{"compound": "MgFe2O3", "space_group": "C2/m", "method": "DFT-HSE06", "remark": "not the ground state; doubtful", "largest spin moment on one atom [μB]": 3.570}
{"compound": "indium selenide iodide", "space_group": "C2/m", "method": "HSE06+D3", "remark": "without LO-TO splitting", "top optical phonon [cm-1]": 229}
{"compound": "Sr2Mn2OTe2F2", "space_group": "I4/mmm", "system": "-1.5% uniaxial strain along [110]", "method": "CHGNet 0.3.0 (machine-learned potential)", "volume [Å³/atom]": 22}
{"compound": "Y2SiSe", "space_group": "R-3m", "method": "DFT-r2SCAN", "remark": "doubtful", "resistivity from phonons at 300 K (in the basal plane) [μΩ cm]": 31.37, "resistivity from phonons at 300 K (along c) [μΩ cm]": 40.36, "electron-phonon coupling constant λ": 0.129, "electrons' mean free path at 300 K [nm]": 19.14}
{"compound": "TaNb2V2", "space_group": "Cm", "method": "WC", "density of states within about 0.4 eV of the Fermi level [states/eV per atom]": 1.493}
{"compound": "Sc2GaZr3N6", "space_group": "C2/m", "method": "DFT (LDA)", "remark": "doubtful: it includes the strain energy of another functional's geometry", "energy of formation [eV/atom]": -1.9}
{"compound": "Ag2ZnSiS4", "space_group": "Pmn2_1", "method": "PET-OMat-S (machine-learned potential)", "lowest optical phonon at the zone centre (negative if imaginary) [cm⁻¹]": 35.36}
{"compound": "MgGaTlSe2Te2", "space_group": "C2", "method": "DFT-PBEsol", "hole mass (harmonic mean over directions) [m_e]": 0.096, "shear modulus (Hill average) [GPa]": 14.39, "Young's modulus (Hill average) [GPa]": 37.07, "Poisson's ratio (Hill average)": 0.288, "longitudinal speed of sound in a polycrystal [km/s]": 2.921}
{"compound": "IrPt3", "space_group": "Cmmm", "method": "PBEsol+SOC", "density of states within about 0.2 eV of the Fermi level [states/eV per atom]": 1.523, "mean Fermi velocity [10⁵ m/s]": 3.169}
{"compound": "ScHfZr2", "space_group": "P4/mmm", "method": "DFT-HSE06", "elastic constant C13 [GPa]": 64.24, "elastic constant C33 [GPa]": 118.8, "elastic constant C44 [GPa]": 48.50, "Poisson's ratio (Hill average)": 0.293, "longitudinal speed of sound in a polycrystal [km/s]": 4.354, "transverse speed of sound in a polycrystal [km/s]": 2.357}
{"compound": "Na2YAgIBr5", "space_group": "P1", "method": "DFT-HSE06", "volume [Å³/atom]": 34}
{"compound": "LiCo2GaS4", "space_group": "I-42m", "method": "DFT-r2SCAN", "remark": "doubtful", "hole mass (harmonic mean over directions) [m_e]": 2.525}
{"compound": "Ba4O3F2", "space_group": "C2/m", "method": "DFT-PBEsol", "bulk modulus [GPa]": 53}
{"compound": "Li2ClBr", "space_group": "P-4m2", "method": "SevenNet-0 (machine-learned potential)", "volume [Å³/atom]": 24}
{"compound": "Mg2NiPd3Al2", "space_group": "I4mm", "method": "DFT-HSE06", "density of states within about 0.4 eV of the Fermi level [states/eV per atom]": 0.328, "highest zone-centre vibration of the computed cell [cm⁻¹]": 320.4, "energy of mixing from MgNi2Al and MgPd2Al in the P4/mmm structure [meV/atom]": 11.74}
{"compound": "YScIrNi", "space_group": "F-43m", "method": "SevenNet-l3i5 (machine-learned potential)", "volume [Å³/atom]": 18}
{"compound": "La4Y2O9", "space_group": "P-3m1", "method": "MACE-MPA-0 (machine-learned potential)", "remark": "without LO-TO splitting", "top optical phonon [cm-1]": 528}
{"compound": "VNb", "space_group": "Cmmm", "method": "DFT-HSE06", "density of states within about 0.2 eV of the Fermi level [states/eV per atom]": 1.080, "mean Fermi velocity [10⁵ m/s]": 6.151}
{"compound": "Ca2Na2SeTeF2", "space_group": "P4mm", "method": "DFT-HSE06", "elastic Debye temperature [K]": 260.1}
{"compound": "zinc germanium diarsenide", "space_group": "P-4m2", "method": "DFT-PBEsol", "remark": "without LO-TO splitting", "top optical phonon [cm-1]": 276, "lab value": "ZnGeAs2 (I-42d): highest zone-centre phonon = 276 cm⁻¹ (room-temperature micro-Raman)"}
{"compound": "Cs2Mg3SiAs4", "space_group": "C222", "method": "PET-OMat-S (machine-learned potential)", "elastic Debye temperature [K]": 218.4}
{"compound": "hcp Ag", "space_group": "P63/mmc", "system": "+4.5% shear strain between [0001] and [11-20]", "method": "DFT-r2SCAN", "lowest optical phonon at the zone centre (negative if imaginary) [cm⁻¹]": 61.01}
{"compound": "Na2HfSeO6", "space_group": "R-3", "method": "MACE-MPA-0 (machine-learned potential)", "bulk modulus [GPa]": 140}
{"compound": "Mo2Ru3Ni", "space_group": "P-6m2", "method": "DFT-r2SCAN", "net moment [μB/atom]": 0.1}